Calculations on rutile-type MnF2 with r²SCAN+rVV10 (remark: without LO-TO splitting) yield a top optical phonon of 484 cm⁻¹. As measured, it has a highest zone-centre phonon of 476 cm⁻¹ (rutile, single crystal, 298 K, B2g, highest Raman-active mode; infrared modes not listed, Raman scattering).

With HSE06+D3, we obtain for inverse spinel NiFe2O4 in Imma, no. 74 (remark: D3 may have made this false; without LO-TO splitting) a top optical phonon of 732 cm⁻¹. Experiment gives NiFe2O4 (inverse spinel, Fd-3m) a highest zone-centre phonon of 704 cm⁻¹ (single crystal, 300 K, polarized Raman spectroscopy).

Calculations on Mg1 O1 in Fm-3m, no. 225 with PET-MAD, harmonic, on a structure that the potential relaxed and DFT didn't (remark: without LO-TO splitting) yield a top optical phonon of 404 cm⁻¹. Measurements on Mg1 O1 (Fm-3m) find a highest zone-centre phonon of 401 cm⁻¹ (rocksalt, powder, IR absorption).

With PET-OMat, harmonic, on a structure that the potential relaxed and DFT didn't, we obtain for Cr1 Cu1 O2 in R-3m, no. 166 (remark: without LO-TO splitting) a top optical phonon of 672 cm⁻¹. Measurements on it find a highest zone-centre phonon of 702.7 cm⁻¹ (3-layer polytype, powder, Raman).

With optB86b-vdW, we obtain for Ta2AlC MAX phase (remark: without LO-TO splitting) a top optical phonon of 668 cm⁻¹.

Calculations on B1 LiCl with PBE0 (remark: without LO-TO splitting) yield a top optical phonon of 177 cm⁻¹. Experimentally, LiCl (Fm-3m) has a highest zone-centre phonon of 201 cm⁻¹ (film, far-infrared transmission).

Calculations on wulfenite (PbMoO4) in I41/a, no. 88 with vdW-DF2 (remark: without LO-TO splitting) yield a top optical phonon of 821 cm⁻¹. In the lab, it shows a highest zone-centre phonon of 876 cm⁻¹ (tetragonal wulfenite, powder, Raman spectroscopy).

With r²SCAN+D3, we obtain for S3 Zr1 in P21/m, no. 11 (remark: without LO-TO splitting) a top optical phonon of 541 cm⁻¹. As measured, it has a highest zone-centre phonon of 530 cm⁻¹ (Raman).